DFT results

Calculations on TiGeO4 (space group I-4) (+1.5% biaxial strain in the (001) plane, other dimensions held) with DD-RSH-CAM yield a calculated smallest direct gap of 9.413 eV.
As measured, SnSe (Pnma) at ambient pressure has a smallest direct gap of 1.3 eV (bulk). Calculations on β-tin selenide (space group Cmcm) (at 1 GPa) with HISS yield a calculated smallest direct gap of 0.825 eV.
Experiment gives unstrained Sb2S3 (Pnma) a smallest direct gap of 1.72 eV (single crystal, direct, optical absorption). With HSE06+D3(BJ), we obtain for stibnite Sb2S3 (space group Pnma) (+1.5% uniaxial strain along [001]) a calculated smallest direct gap of 1.994 eV.
With SG4, we obtain for KLiZn3O4 (space group Cm) (+1% biaxial strain in the (001) plane) a calculated smallest direct gap of 1.583 eV.
Calculations on C10H16N2O2 (space group P-1) (at 0.5 GPa) with evGW@r2SCAN yield a calculated smallest direct gap of 6.048 eV.
Calculations on the zirconium titanium oxide Zr3TiO8 (space group I-42m) ((001)-plane biaxial strain: -0.8%) with r²SCAN yield a calculated smallest direct gap of 4.020 eV.
Calculations on NaBaLaBr6 (space group P3) (+1% biaxial strain in the (0001) plane, other dimensions held) with HSE yield a calculated smallest direct gap of 5.189 eV, an energy relative to the unstrained cell of 1.112 meV/atom and a mean in-plane stress, positive in tension of 0.596 GPa.
As measured, RuGe (P213) has a band gap of 0.15 eV (B20 cubic, ceramic, electrical resistivity). Calculations on B20 RuGe with HSEsol yield a calculated smallest direct gap of 0.702 eV.
Calculations on Al3 In2 P3 S3 (space group Pmm2) with GGA-PBEsol yield a calculated smallest direct gap of 1.315 eV.
Calculations on Ca3 Ga3 O14 Sn2 V1 (space group P321) with GGA-PBEsol yield a calculated smallest direct gap of 1.691 eV.
With HSE, we obtain for As1 H1 In1 Na1 (space group P6_3mc) a calculated smallest direct gap of 1.652 eV.
Calculations on potassium trisulfide (space group Cmc2_1) (uniaxial [100] strain of +0.8%) with HSE yield a calculated smallest direct gap of 2.326 eV.
Calculations on Pb2 S3 Te1 Zn2 (space group Amm2) (cell parameters taken from Pb2Cd2S3Te) with SG4 yield a calculated smallest direct gap of 1.235 eV.
With rev-vdW-DF2, we obtain for LaZnGeI (space group R-3m) (+3.6% biaxial strain in the (0001) plane, other dimensions held) a calculated smallest direct gap of 0.258 eV.
Calculations on the strontium zirconium tin oxide Sr2ZrSnO6 (space group Pmm2) with evGW@r2SCAN yield a calculated smallest direct gap of 6.518 eV.
Calculations on Br1 F2 Na1 (space group R-3m) (at 10 GPa) with GLLB-SC yield a calculated smallest direct gap of 2.418 eV.
Calculations on Ga1 Si1 Te3 (space group C2/m) with GW (G0W0 from r2SCAN) yield a calculated smallest direct gap of 0.887 eV.
With HSE, we obtain for the thallium rubidium lanthanum oxide TlRbLa2O4 (space group P-6m2) (cell parameters taken from CsRbLa2O4) a calculated smallest direct gap of 2.964 eV.
Calculations on the sodium scandium sulfide NaScS2 (space group R-3m) with optPBE-vdW yield a calculated smallest direct gap of 2.412 eV.
Calculations on SbOBr (space group P4/nmm) (+3% biaxial strain in the (001) plane) with HSE06+D3 yield a calculated smallest direct gap of 2.647 eV, a hole mass (harmonic mean over directions) of 0.756 m_e, an energy relative to the unstrained cell of 18.12 meV/atom and a mean in-plane stress, positive in tension of 4.663 GPa.
With HSE06+D3(BJ), we obtain for C14H8Se2 (space group P21/c) (+2% biaxial strain in the (100) plane, other dimensions held) a calculated smallest direct gap of 3.172 eV and a hole mass (harmonic mean over directions) of 3.014 m_e.
Calculations on Ga2 In4 S1 Se5 (space group P3m1) (uniaxial [1-100] strain of +2.4%) with r2SCAN+D3(BJ) yield a calculated smallest direct gap of 0.687 eV.
With r2SCAN+D4, we obtain for CdC2N2S2 (space group C2/c) a calculated smallest direct gap of 2.962 eV.
With HSE06+D3, we obtain for S1 Se3 Si1 Sn1 (space group P2_1/m) (cell parameters taken from SnGeSSe3) a calculated smallest direct gap of 1.560 eV.